DFT results

We ran RPBE on Ti2Mo2Mn in R-3m (compare: elements) and found that its volume V from the Hammer–Hansen–Nørskov functional (RPBE) is 15.17 Å³/atom, its RPBE enthalpy of formation ΔHf at 0 K is -0.158 eV atom⁻¹ and its maximum local magnetic moment (RPBE) is 0.00 Bohr magnetons.

When SrZn2 in Imma (compare: elements) is calculated with RPBE, the volume V from the Hammer–Hansen–Nørskov functional (RPBE) is 25.56 Å³/atom and the RPBE enthalpy of formation ΔHf at 0 K is -0.237 eV atom⁻¹. In experiments on it, the volume is 24.28 Å³/atom (diffraction).

We ran RPBE on Al2Si2O7 in P2_1/c (compare: mixture) and found that its volume V from the Hammer–Hansen–Nørskov functional (RPBE) is 9.95 Å³/atom and its RPBE enthalpy of formation ΔHf at 0 K is -2.611 eV atom⁻¹. When Al2Si2O7 (metakaolinite) is measured, the formation enthalpy is -792.7 kcal/mol, or -3.125 eV/atom (298 K).

When lithium metagermanate in C2/c (compare: mixture) is calculated with RPBE, the volume V from the Hammer–Hansen–Nørskov functional (RPBE) is 9.05 Å³/atom and the RPBE enthalpy of formation ΔHf at 0 K is -1.785 eV atom⁻¹. In the lab, Li2GeO3 (Cmc21) shows a volume of 10.66 Å³/atom (diffraction).

We ran RPBE on Ta3WSe8 in Cm (compare: mixture) and found that its volume V from the Hammer–Hansen–Nørskov functional (RPBE) is 29.76 Å³/atom, its RPBE enthalpy of formation ΔHf at 0 K is -0.701 eV atom⁻¹ and its maximum local magnetic moment (RPBE) is 0.21 Bohr magnetons.

We ran RPBE on RbBe2ScAl6V2O18 in R-3m (compare: mixture) and found that its volume V from the Hammer–Hansen–Nørskov functional (RPBE) is 12.33 Å³/atom and its RPBE enthalpy of formation ΔHf at 0 K is -2.651 eV atom⁻¹.

When Mo3Sb in Pm-3n (compare: elements) is calculated with RPBE, the volume V from the Hammer–Hansen–Nørskov functional (RPBE) is 16.97 Å³/atom and the RPBE enthalpy of formation ΔHf at 0 K is 0.130 eV atom⁻¹.

When CsBa11Th4Au24Zn8 in P6/mmm (compare: mixture) is calculated with RPBE, the volume V from the Hammer–Hansen–Nørskov functional (RPBE) is 28.92 Å³/atom and the RPBE enthalpy of formation ΔHf at 0 K is -0.645 eV atom⁻¹.